DFT results

M'-type TaGdO4, vanadium substituting for tantalum, 1 out of 4; hybrid DFT (HSE06); theoretical largest energy gap near the Fermi level: 3.908 eV; theoretical HOMO-LUMO energy gap ΔEHL: 3.908 eV; total spin moment per cell: 28 μ_B; largest local spin magnetic moment μ_spin: 6.939 μ_B
beta-Nb2C in P-31m, lanthanum substituting for niobium (LaNb), with 16.7% lanthanum; DFT (r2SCAN); lattice constant a: 5.570 Å; lattice parameter c: 5.187 Å; average distance from the dopant site to its 3 nearest neighbors: 2.577 Å; relative change in mean atomic volume: 10.44 %
LaGaSe2 (lanthanum gallium selenide) in Pm, neutral selenium vacancy (VSe) (next to 2 Ga), periodic cell with 24 atoms; hybrid DFT (HSE06); theoretical largest energy gap near the Fermi level: 0.674 eV; theoretical HOMO-LUMO energy gap ΔEHL: 0.674 eV
Y5PdIn4 in P4/mmm, (101) surface, 10.3 Å film; hybrid DFT (HSE06); DOS within ~0.2 eV of EF: 0.601 states/eV per atom
SrZrPd2 intermetallic in P4/mmm, (110) surface, 4.8 Å thick film; hybrid DFT (HSE06); work function: 2.8 eV
Zn4Cd3S3Te4 in R3m, bismuth substituting for sulfur (BiS) (site 2 of 3), 1 out of 9; DFT (r2SCAN); lattice constant a: 4.241 Å; lattice parameter c: 74.41 Å; average distance from the dopant site to its 4 nearest neighbors: 2.802 Å; relative change in mean atomic volume: 1.597 %
antiperovskite Cr3NAs(100) surface, 10.5 Å thick film; DFT (r2SCAN) (remark: doubtful: the cells may be in different spin or electronic states, so their differences needn't come from the stated change); surface energy: 0.7 J m⁻²
UNCl in P4/nmm; DFT (PBEsol); lattice constant a: 3.815 Å; lattice parameter c: 6.969 Å; ρ: 9.414 g/cm³; average nearest-neighbor distance: 2.505 Å; shortest interatomic distance: 2.228 Å; vs experiment: a = 3.979, c = 6.811 Å
NbTaAs2Se2 in C2/c; DFT (r2SCAN); mean atomic volume: 19 A^3/atom
K5H4F in Immm; DFT (r2SCAN); formation energy from the elements: -0.8 eV per atom
Ni4La6N6Sb3P in Amm2; DFT (r2SCAN); ρ: 7.264 g/cm³; average nearest-neighbor distance: 2.232 Å; lattice constant a: 5.569 Å; length of lattice vector b: 5.561 Å; lattice parameter c: 22.86 Å; avg. NN distance (P): 1.706 Å
TaW5Mo4 intermetallic in P4/mmm, (110) surface, 4.5 Å thick film; BEEF-vdW (remark: doubtful); DOS within ~0.2 eV of EF: 1.085 states/eV per atom